Calculated properties

Compound & Space group & System & Functional & Remark & Result & experiment \\
\hline
NiRhAs & P4/nmm & Zn$_{\mathrm{As}}$, 12.5% Zn doping & PBEsol & doubtful & D(E) averaged from about 0.4 eV below to about 0.4 eV above E$_{F}$ 0.459 states/eV per atom & - \\
cobalt monosilicide & Pnma & - & PBE+rVV10L & - & heat of formation -0.55 eV atom⁻¹ & CoSi (P213): formation enthalpy -95 kJ/mol (give or take 0.021, at 298 K, by Knudsen effusion mass spectrometry) \\
SnGeS$_{2}$ & - & Al$_{\mathrm{Sn}}$ in a sheet, 12.5% Al doping & PBE & doubtful & vacuum work function 4.00 eV & - \\
lithium gallate(110) & P4/mmm & film thickness 4.2 Å & PBE+D3(BJ) & - & electron affinity χ 4.68 eV & - \\
delafossite silver indium oxide & R$\bar{3}$m & - & PBEsol & - & a 3.275 angstrom; lattice constant c 18.83 angstrom & a = 3.277, c = 18.887 Å (3-layer polytype, powder XRD) \\
AlNaSi & P4/nmm & neutral Na$_{\mathrm{Al}}$, pure-element reservoirs, 24-atom supercell & rSCAN & doubtful: it includes the strain energy of another functional's geometry & defect formation energy 1.65 eV & - \\
Pt$_{2}$GeSi & Pmma & - & PET-OMAD-S (machine-learned potential) & - & G$_{H}$ 56.94 GPa; Young's modulus E in the Hill approximation 154.4 GPa & - \\
Si$_{2}$GeSn(11$\bar{2}$0) & R3m & 6.1 Å layer with hydrogen surface passivation & PBEsol & - & calculated minimum vertical band gap 1.417 eV & - \\